First-principles data

| crystal | space group | case | experiment | functional | remark | volume [Å³/atom] |
|---|---|---|---|---|---|---|
| CsHSO4 (cesium hydrogen sulfate) | P2_1/c | - | volume = 16.35 Å³/atom (diffraction) | DFT (PBEsol) | - | 16.2 |
| SnCd2Se2Te | P3m1 | under 3 GPa | - | DFT (PBE) | - | 25.2 |
| NiPdPtCo | Pm | -0.5% (001) biaxial strain | - | PET-OMat-S (machine-learned potential) | - | 13.2 |
| BiO2 (bismuth dioxide) | Fm-3m | - | BiO2 (P21/m): volume = 23.80 Å³/atom (298 K, diffraction) | DFT (PBEsol) | - | 13.5 |
| PbGe2C | P3m1 | - | - | r2SCAN+rVV10 | - | 19.2 |
| TiN (titanium nitride) | P6_3/mmc | - | TiN (Fm-3m): volume = 9.49 Å³/atom (diffraction) | DFT (r2SCAN) | - | 11.1 |
| Al5Co2 | P6_3/mmc | - | volume = 13.67 Å³/atom (diffraction) | DFT (PBEsol) | - | 13.5 |
| Fe3Mn | Pm-3m | +1% (001) biaxial strain | - | MEAM (force field) | - | 12.0 |
| GeSnO4 | C2 | - | - | SevenNet-0 (machine-learned potential) | - | 19.4 |
| CdCa | R-3m | - | - | MACE-MPA-0 (machine-learned potential) | - | 32.0 |
| Zr2BiNaO6 | R3 | -1% (10-10) biaxial strain | - | DFT (PBEsol) | - | 13.3 |
| perovskite-type Mn4C | Pm-3m | -3% biaxial strain in the (111) plane | - | optB86b-vdW | doubtful | 10.2 |
| Sn2InCuO6 | Pmm2 | - | - | DFT (PBEsol) | - | 13.9 |
| MgZn4S5 | R3m | +0.5% biaxial strain in the (0001) plane | - | MACE-MPA-0 (machine-learned potential) | - | 21.0 |
| YInO3 | R-3 | at 4.5 GPa | YInO3 (P63cm) at ambient pressure: volume = 13.86 Å³/atom (diffraction) | DFT (PBEsol) | - | 13.2 |
| CdSiO3 (cadmium metasilicate) | C2/m | - | CdSiO3 (P21/c): volume = 12.62 Å³/atom (293 K, diffraction) | MACE-MPA-0+D3(BJ) (machine-learned potential) | - | 12.1 |
| Mo (molybdenum) | Im-3m | - | volume = 15.57 Å³/atom (diffraction) | DFT (PBEsol) | - | 15.4 |
| WZ indium phosphide | - | - | InP (F-43m): volume = 25.27 Å³/atom (diffraction) | GFN1-xTB (tight binding) | - | 26.7 |
| CaC6 | Pm-3m | - | - | DFT (r2SCAN) | - | 9.0 |
| Ti (titanium) | Im-3m | - | volume = 17.68 Å³/atom (298 K, diffraction) | DFT (LDA) | - | 15.8 |
| Al2GaN3 | P3m1 | - | - | MACE-MPA-0 (machine-learned potential) | - | 11.0 |
| RuFe2BC | Pnnm | - | - | DFT (PBE) | - | 9.2 |
| Nb3TaP4 | C2 | +3% (010) biaxial strain | - | PET-OMAD-S (machine-learned potential) | - | 16.0 |
| TiMoN2 | P4/mmm | - | - | PET-OMat-S (machine-learned potential) | - | 9.9 |